First-principles data

PBEsol run on TiTaNb2N4 (P3m1, No. 156) finished: near-Fermi-level density of states (DOS, window half-width ≈ 0.2 eV) = 0.348 states/eV per atom
PBE run on TiWAlC (P-6m2, No. 187), P-6m2 order with 33% unlike pairs finished: theoretical band gap = 0.00 eV
MACE-MPA-0+D3(BJ) (machine-learned potential) run on Y2ZnZrO6 (P21/c) finished: compression modulus = 164 GPa
r²SCAN run on Cd3ZnSe4 (Pm, No. 6) finished: formation enthalpy = -0.76 eV/atom
PBE+D3(BJ) run on Ga4SeS3 (P3m1), +1.6% biaxial strain in the (0001) plane, other dimensions held finished: electron band mass = 0.17 m0
PBE+D3(BJ) run on MgGeN2 (R3m, No. 160) finished: theoretical smallest direct gap = 0.268 eV; vs measured: MgGeN2 (Pna21): band gap = 4.28 eV (film, optical transmittance)
PBEsol run on MgAgN (Pnma, No. 62), +0.8% uniaxial strain along [100] finished: volume = 12.9 A^3/atom
PBE+D4 run on CdZn4Se5 (I-4m2, No. 119) (remark: doubtful: it includes the strain energy of another functional's geometry) finished: formation enthalpy = -0.63 eV/atom
PBE run on ZrC (Fm-3m, No. 225), on the lattice of TaC (remark: without LO-TO splitting) finished: ω_max(Γ) = 566 cm⁻¹
PBEsol run on ZrHfN2 (P4/mmm, No. 123) finished: volume = 11.6 A^3/atom
EAM (force field) run on TiTaMo4 (P2/m), +0.75% biaxial strain in the (001) plane finished: volume = 16.4 A^3/atom
optB88-vdW run on BiSb3Te6, atomically thin sheet finished: ionization potential = 5.31 eV
HSE06@PBE run on InAlN2 (P3m1, No. 156), +3% uniaxial strain along [0001], other dimensions held finished: theoretical band gap = 1.10 eV; vs measured: Al0.5In0.5N (alloy, wurtzite, P63mc): optical gap = 2.56 eV (film, sputtered on sapphire, degenerate n-type 10^20-10^21 cm-3, Burstein-Moss shifted)
MACE-MPA-0 (machine-learned potential) run on Sr2TiVTe6 (P-3m1, No. 164) finished: formation enthalpy = -0.86 eV/atom
PBEsol run on ScMn2AlC (P4/mmm), spins ferromagnetic finished: volume = 12.6 A^3/atom
rev-vdW-DF2 run on TiReS4 (P-6m2) finished: volume = 17.7 A^3/atom
PBE+D3(BJ) run on Mg3Bi2S2Cl8 (C2/m, No. 12) finished: formation enthalpy = -1.28 eV/atom
TPSS run on Al4B4N7P (Pm, No. 6) finished: theoretical smallest direct gap = 1.013 eV
LDA run on SnGeSb2S5 (R3m, No. 160) finished: formation enthalpy = -0.32 eV/atom
LDA (VWN) run on W (Im-3m) finished: density of states at the Fermi energy = 0.454 states/eV per atom
GW (G0W0 from PBE) run on In3ScAl2N6 (P31m, No. 157) finished: theoretical smallest direct gap = 1.921 eV
GFN1-xTB (tight binding) run on Ge5Sn3 (P3m1), -1.2% uniaxial strain along [0001] finished: volume = 27.2 A^3/atom
PBE run on La2CuIn (P4/mmm, No. 123), on the lattice of La2CuAl finished: average nearest-neighbor distance = 3.176 angstrom, ⟨dNN⟩ (In site, 14-fold coordination) = 3.523 angstrom
PBE+D3(BJ) run on WMoO2S2 (P-6m2, No. 187) finished: near-Fermi-level density of states (DOS, window half-width ≈ 0.2 eV) = 0.115 states/eV per atom
PBEsol run on BiPb2TaO6 (Pmm2) finished: directionally averaged hole effective mass (harmonic mean) = 1.370 m0
PBE run on Hf3ZrO8 (Amm2), +3.38% shear strain between [010] and [100] finished: average nearest-neighbor distance = 2.065 angstrom, distance from oxygen to the closest atom in its first coordination shell = 2.061 angstrom, longest O–neighbour distance in the first coordination sphere = 2.078 angstrom
PBEsol run on NaCsGeBr6 (F-43m, No. 216) finished: softest optical mode frequency at q = 0 (negative if unstable) = -30.58 cm⁻¹
GFN1-xTB (tight binding) run on GeSi3 (R3m, No. 160), -1% biaxial strain in the (0001) plane (remark: without LO-TO splitting) finished: ω_max(Γ) = 458 cm⁻¹; vs measured: Si0.75Ge0.25 (diamond-type random alloy, Fd-3m): highest zone-centre phonon = 502 cm⁻¹ (film, 300 K, Raman scattering)
PW91 run on Li2HgSn (F-43m, No. 216) finished: formation enthalpy = -0.34 eV/atom
PBE0 run on ScIn3O6 (R3, No. 146), +1.6% biaxial strain in the (0001) plane finished: theoretical smallest direct gap = 4.170 eV
r2SCAN+D4 run on Ga4Sb3Bi (Cc, No. 9) (remark: doubtful: it includes the strain energy of another functional's geometry) finished: formation enthalpy = -0.14 eV/atom
PBEsol run on EuH2 (Fm-3m, No. 225) finished: average band velocity magnitude at EF = 1.125 10⁵ m/s, maximum local spin moment = 6.491 Bohr magnetons